DFT results

## CsLiSeO4 (space group F-43m)
MACE-MPA-0+D3(BJ) (machine-learned potential) results
speed of sound (longitudinal, polycrystalline): 3.801 km s⁻¹
transverse wave speed c_T in a polycrystalline solid: 1.990 km s⁻¹
θ_D^el: 245.9 K

## Al3AsSb2 (space group P3m1)
HSE06 hybrid DFT results
calculated minimum direct energy gap: 1.076 eV

## ZrTiTe6 (space group Pm)
OFR2 results
remark: doubtful: it includes the strain energy of another functional's geometry
formation enthalpy: -0.65 eV/atom

## Zr2N2Te (space group P63/mmc), -1% biaxial strain in the (0001) plane
r2SCAN meta-GGA results
DOS within ~0.2 eV of E_F: 0.099 states/eV per atom
strain energy: 3.178 meV/atom
average of the two in-plane principal stresses (tension taken as positive): -3.055 GPa

## Mg3Zn2Se2Te3 (space group R3m), under biaxial strain of +2% in the (10-10) plane
DD-RSH-CAM results
calculated band gap: 2.20 eV

## PbSnSSe (space group R3m), under biaxial strain of +2.4% in the (0001) plane
SCAN results
calculated band gap: 0.00 eV

## BaPtGe3 (space group I4mm)
DFT (PBEsol) results
volume: 21.1 Å³ per atom
measured: volume 21.31 Å³/atom (293 K, diffraction)

## YBiS3 (space group P21/m)
r2SCAN meta-GGA results
remark: doubtful
mean electronic dielectric constant ε_∞: 8.374
isotropically averaged refractive index n(λ → ∞): 2.894

## BeCd2STe2 (space group Cm)
r2SCAN meta-GGA results
remark: without LO-TO splitting
highest Γ-point phonon frequency: 542 cm⁻¹

## MgLaNi2P2 (space group P-3m1), under biaxial strain of -1% in the (11-20) plane
r2SCAN meta-GGA results
lattice parameter a: 3.950 angstrom
cell parameter along the c axis: 6.957 angstrom
ρ_calc: 5.999 g/cm3
average nearest-neighbor distance: 2.459 angstrom
shortest La–X distance (X in the first shell): 3.019 angstrom
distance from La to its farthest first-shell neighbor: 3.479 angstrom

## ScIn2AuO6 (space group P-1)
r2SCAN meta-GGA results
formation enthalpy: -1.89 eV/atom

## LuBS3 (space group C2/m)
DFT (PBEsol) results
B_0: 84 GPa

## anti-NiAs-type niobium nitride, uniaxial strain ∥ [1-100]: -0.75%
HSE06 hybrid DFT results
volume: 10.4 Å³ per atom
measured: unstrained NbN (P63/mmc): volume 10.55 Å³/atom (diffraction)

## RbCsAuBi (space group Ama2)
DD-r2SCANH results
calculated band gap: 1.70 eV

## NaSbSe2 (space group R-3m), on the lattice of NaGdSe2
DFT (PBEsol) results
remark: without LO-TO splitting
highest Γ-point phonon frequency: 185 cm⁻¹

## W3Ga (space group Pm-3n)
PET-OMAD-S (machine-learned potential) results
B_0: 252 GPa